Computed values

Formula; Space group; Case; Method; Result; experiment
LiAlCl4 (lithium aluminum chloride); -; freestanding sheet; GGA-PBEsol; ionization potential 7.62 eV; -
Zr2O3Se; Pmm2; -; GGA-PBE; volume 18.3 Å³ per atom; -
ordered Sc0.5In0.5N; P3m1; +1.5% biaxial strain in the (0001) plane; GGA-PBEsol; "lowest optical phonon at the zone centre (negative if imaginary) 128.5 cm⁻¹; mean electronic relative permittivity 7.101"; -
ZrGeO4; Pmn21; +3% biaxial strain in the (100) plane; GGA-PBE; volume 11.9 Å³ per atom; unstrained ZrGeO4 (I41/a): volume = 10.41 Å³/atom (diffraction)
Hg2STe; R-3m; -; MACE-MPA-0 (machine-learned potential); volume 25.8 Å³ per atom; -
intermetallic W6Cr7; R-3m; +0.75% biaxial strain in the (0001) plane; GGA-PBE; "lattice constant a 4.857 Å; lattice constant c 26.49 Å; density 13.51 g/cm³; mean distance to the nearest neighbour 2.533 Å; shortest distance from Cr to its first shell of neighbours 2.411 Å; longest distance from Cr to its first shell of neighbours 2.878 Å"; -
WMoSeTe3; P3m1; +1% biaxial strain in the (0001) plane; LDA; hole mass (harmonic mean over directions) 1.190 m_e; -
Mn5Ni4Zn3O16; P-4m2; -; PBE+U; net magnetic moment 0.89 μB per atom; -